B2 AuZn [Pm-3m], at 10 GPa | PBEsol | average volume per atom 14 Å3/atom; vs expt.: AuZn (Pm-3m) at ambient pressure: volume 15.48 Å³/atom (diffraction)
ordered PbS0.5Te0.5 [C2/m], [001] axis strained uniaxially by +3% | PBEsol | maximum first-shell S–neighbour separation r_max 3.112 Å | mean lateral strain ε_lat -0.942 %
TiSn2SSe5 [P3m1], [11-20] axis strained uniaxially by -1.5% | LDA | strain energy 1.542 meV per atom | uniaxial normal stress (compression negative) -1.557 GPa
GeSc2SeTe3, two-dimensional (2D) nanosheet | LDA+SOC (remark: doubtful) | work function 4.9 eV
Mg2HfSnO6 [P4/mmm] | mBJ | reciprocal of the direction-averaged inverse hole effective mass 1.820 m_0
Hg6Si2O7 [C2/m] | PBEsol | unit-cell edge length a 11.84 Å | lattice parameter b 7.592 Å | c lattice constant 6.029 Å | mass density 9.014 g/cm³ | nearest-neighbor distance averaged over all atoms 1.846 Å | lattice angle β of the conventional cell 111.2 deg; vs expt.: a = 11.725, b = 7.698, c = 5.967 Å (Guinier X-ray powder diffraction, on the paper's own axes), density 9.4 g/cm³ (edgarbaileyite, directly measured)
AlBP2 [P-3m1] | PBE+D4 | average volume per atom 14 Å3/atom
delafossite AgRhO2 [R-3m] | PBEsol | average volume per atom 13 Å3/atom
CrSbCo2O6 [Cmcm] | r2SCAN | highest spin magnetic moment among all atomic sites 2.650 μ_B
GaAlNSb [Pmc21] | LDA (remark: doubtful) | density of states within about 0.2 eV of the Fermi energy 0.368 states/eV per atom
Ta3N5 [Imm2], +3% (001) biaxial strain | GLLB-SC | theoretical smallest valence-to-conduction band gap at the same k-point 2.621 eV
HfMn2 [P63/mmc], -1% biaxial strain in the (11-20) plane | LDA | unit-cell edge length a 4.760 Å | c lattice constant 7.873 Å | mass density 12.26 g/cm³ | nearest-neighbor distance averaged over all atoms 2.487 Å | shortest Hf–X distance (X in the first shell) 2.769 Å | maximum first-shell Hf–neighbour separation r_max 2.949 Å; vs expt.: unstrained HfMn2 (MgZn2 type (C14), P63/mmc): a = 5.007, c = 8.237 Å
tetragonal perovskite SrRuO3 [I4/mcm] | PBE | unit-cell edge length a 5.556 Å | c lattice constant 8.033 Å | mass density 6.339 g/cm³ | nearest-neighbor distance averaged over all atoms 2.114 Å | shortest O–X distance (X in the first shell) 2.000 Å | maximum first-shell O–neighbour separation r_max 2.008 Å; vs expt.: SrRuO3 (orthorhombic, Pnma): density 6.484 g/cm³
elpasolite Cs2LiYCl6, -0.5% (110) biaxial strain | PBE | theoretical E_g 4.9 eV; vs expt.: unstrained Cs2LiYCl6 (Fm-3m): band gap 7.5 eV (estimate from optical spectroscopy)
In3AlP2Bi2 [R3m] | SevenNet-l3i5 (machine-learned potential) | lowest ω_opt(Γ) (< 0 if imaginary) 20.18 cm-1
LiMgSb [P4/nmm] | HSE06+D3(BJ) | theoretical E_g 0.0 eV
Cd2Sc2InGaO8 [C2/m], -1% biaxial strain in the (010) plane | PBE | conduction-band effective mass 0.26 m_0
Mn2ZrTiO6 [R3] | SevenNet-0 (machine-learned potential) | elastic modulus C44 38.64 GPa | ν (Hill average) 0.350 | longitudinal wave velocity of the polycrystalline aggregate 6.502 km/s | shear sound speed (polycrystalline) 3.125 km/s | Θ_D (elastic) 456.8 K
GeTiO3 [Amm2] | PBEsol | ΔE_f -2.3 eV/atom
Hf2ZrSe6 [P-31m], at 1.5 GPa | HSE06 | theoretical E_g 0.6 eV
YSc6InN8 [Pm] | HSE06 | theoretical E_g 1.2 eV
HfZrTiSe6, two-dimensional (2D) nanosheet, +0.75% in-plane biaxial strain | LAK | VBM depth below vacuum 6.0 eV
HfPtSi [F-43m] | PET-OMat-S+D3(BJ) (machine-learned potential) | average volume per atom 18 Å3/atom; vs expt.: HfPtSi (Pnma): volume 15.91 Å³/atom (diffraction)
Ba3N [P63/mcm] | MACE-MPA-0 (machine-learned potential) | ΔE_f -0.3 eV/atom